First-principles data

| Formula | Symmetry | System | Method | Result | experiment |
|---|---|---|---|---|---|
| In₂Ga₂Se₃Te | Pm, no. 6 | neutral Ga vacancy defect (site 4 of 4), 32-atom supercell, elemental reference states | r2SCAN+D3(BJ) | formation energy 1.95 eV | - |
| Sr₂IrGa₂ | C2/m, no. 12 | - | DFT (PBEsol) | wavenumber of the lowest-lying optical phonon at the Brillouin zone centre (negative if imaginary) 51.71 1/cm | - |
| AlSiO₃ | P-31m, no. 162 | (10-10) surface, 8.2 Å thick layer | hybrid DFT (HSE06) | ionization potential 6.71 eV | - |
| Hf₂TaNbC₄ | R-3m, no. 166 | neutral Ta vacancy defect, 32-atom supercell, elemental reference states | MACE-MPA-0 (machine-learned potential) | formation energy 6.22 eV | - |
| MgHfPt₂Sb₂ | Fdd2, no. 43 | neutral Hf-on-Pt antisite, 24-atom supercell, elemental reference states | PET-OMAD-S (machine-learned potential) | formation energy 4.36 eV | - |
| Bi4Si3O12 | I-43d | Re substituting for Bi, 1 in 8 | N12-SX | calculated widest DOS gap near the Fermi level E_F 1.898 eV; calculated energy separation between the highest filled and lowest empty states 1.898 eV; cell spin magnetic moment 2 Bohr magnetons; maximum local spin moment 2.002 Bohr magnetons | undoped Bi4Si3O12 (I-43d): optical gap = 4.35 eV (single crystal, transmission cut-off wavelength) |
| WMoSi2 | P4mm | (110) surface, 8.9 Å film | HSEsol | work function 4.61 eV | - |
| scandium sesquitelluride (Sc₂Te₃) | R-3, no. 148 | (10-10) surface, 8.1 Å thick layer | HISS | ionization potential 5.66 eV | - |
| anti-B-sesquioxide-type trimagnesium dinitride | - | (100) surface, 15.3 Å thick layer | DFT-LDA | ionization potential 4.43 eV | - |
| CoNi2Cu3Al6 | Cmmm | Cd substituting for Al (8-fold site), 8.33% Cd | hybrid DFT (HSE06) | DOS within ~0.4 eV of E_F 0.216 states/eV per atom; spin polarisation of the electronic states near the Fermi level -12.42 %; cell spin magnetic moment 2.625 Bohr magnetons; maximum local spin moment 1.417 Bohr magnetons | - |
| Pd6CuIn | P4/mmm | Ag substituting for Pd (next to 2 Cu, 2 In and 8 Pd), 1 in 24 | DFT (r2SCAN) | ΔE_sub 0.18 eV | - |
| Fe₄Pt₃Ni₅ | Pm, no. 6 | neutral Ni vacancy defect (site 3 of 3), 24-atom supercell | DFT (r2SCAN) | DOS within ~0.4 eV of E_F 0.727 states/eV per atom; spin polarisation of the electronic states near the Fermi level -59.35 %; cell spin magnetic moment 34.15 Bohr magnetons; maximum local spin moment 3.212 Bohr magnetons | - |